Calculated properties

Mo2WN3 [Cmc21], at 7.5 GPa / PBEsol / volume 9.6 Å³ per atom
LN [Pnma] / SevenNet-l3i5 (machine-learned potential) / volume 10.9 Å³ per atom [observed: LiNbO3 (R3c): volume = 10.63 Å³/atom (293 K, diffraction)]
HfZr3O8 [P-4m2], -1.6% biaxial strain in the (001) plane / SevenNet-0 (machine-learned potential) / volume 11.3 Å³ per atom
Sr2PtO2S2 [Imm2] / MACE-MPA-0 (machine-learned potential) / volume 19.8 Å³ per atom
ScGa2AlO6 [P-6m2] / MACE-MPA-0 (machine-learned potential) / volume 10.9 Å³ per atom
zinc-blende indium(III) phosphide [F-43m] / r2SCAN / volume 25.7 Å³ per atom [observed: volume = 25.27 Å³/atom (diffraction)]
rutile MoO2 [P42/mnm], +3.6% uniaxial strain along [001] / CHGNet 0.3.0 (machine-learned potential) / volume 12.3 Å³ per atom [observed: unstrained MoO2 (P42/mnm): volume = 11.02 Å³/atom (diffraction)]
ordered Zr0.5Ti0.5O2 [Cmmm], (001) biaxial strain, ε = -0.5% / PBEsol / volume 11.4 Å³ per atom
ordered GaP0.5As0.5 [Cm], -1.5% uniaxial deformation along [100] / WC / volume 21.6 Å³ per atom
MoNb [Cmmm], (100) biaxial strain, ε = -1.5% / LDA / volume 15.6 Å³ per atom
ScCoTe [P4/nmm] / SevenNet-l3i5 (machine-learned potential) / volume 20.0 Å³ per atom
fluorite-type PtSn2 [Fm-3m] / PBEsol / volume 22.3 Å³ per atom [observed: volume = 22.25 Å³/atom (diffraction)]
PtRu2Pd3Si3 [Amm2], (001) biaxial strain, ε = -1% / PBEsol / volume 13.8 Å³ per atom
W3MoS8 [Pmm2], +1.6% biaxial strain in the (010) plane / PBE+D3(BJ) / volume 17.9 Å³ per atom
CrCuK4S4 [I222], (001) biaxial strain, ε = +2% / PET-OMat-S (machine-learned potential) / volume 27.1 Å³ per atom
8H-carborundum / MEAM (force field) / volume 10.4 Å³ per atom [observed: volume = 10.34 Å³/atom (8-layer polytype, diffraction)]
monoclinic BaBiO3 [C2/m] / MACE-MPA-0 (machine-learned potential) / volume 17.2 Å³ per atom [observed: volume = 16.51 Å³/atom (diffraction)]
WLi4O4 [I4/m] / PBE / volume 10.5 Å³ per atom
TlAlPAs [P3m1] / PET-OMat-S (machine-learned potential) / volume 25.8 Å³ per atom
GaAl3N4 [P3m1], -1.5% biaxial strain in the (0001) plane / MACE-MPA-0 (machine-learned potential) / volume 10.7 Å³ per atom
InGaTe2 [I222], +2% biaxial strain in the (100) plane / WC / volume 30.1 Å³ per atom
HoNiGa4 [Cmcm] / PBE / volume 17.1 Å³ per atom [observed: volume = 16.76 Å³/atom (diffraction)]
BeIBr [Ima2], (001) biaxial strain, ε = -2.4% / PBE+D3(BJ) / volume 29.5 Å³ per atom
rhombohedral BFO [R3c], at 2.5 GPa / PET-OMat-S (machine-learned potential) / volume 12.6 Å³ per atom [observed: BiFeO3 (R3c) at ambient pressure: volume = 12.46 Å³/atom (298 K, diffraction)]
lanthanum scandium oxide [P3m1], at 3 GPa / PBEsol / volume 13.2 Å³ per atom [observed: LaScO3 (Pnma) at ambient pressure: volume = 13.31 Å³/atom (diffraction)]
Ta3SbO10 [P4mm] / MACE-MPA-0 (machine-learned potential) / volume 19.0 Å³ per atom
WNbCN [P3m1] / PBEsol / volume 10.6 Å³ per atom
Ni9Fe2Mn [P-3m1], +1.5% uniaxial deformation along [1-100] / revTPSS / volume 10.8 Å³ per atom
V2InC [P63/mmc], +3% biaxial strain in the (0001) plane / PBEsol / volume 13.4 Å³ per atom
GeC11 [P-6m2] / rev-vdW-DF2 / volume 10.4 Å³ per atom
SrGa2 [P6/mmm] / PBE / volume 26.2 Å³ per atom
Zr6NiZn [Pm-3], +0.8% uniaxial strain along [111] / PBEsol / volume 19.4 Å³ per atom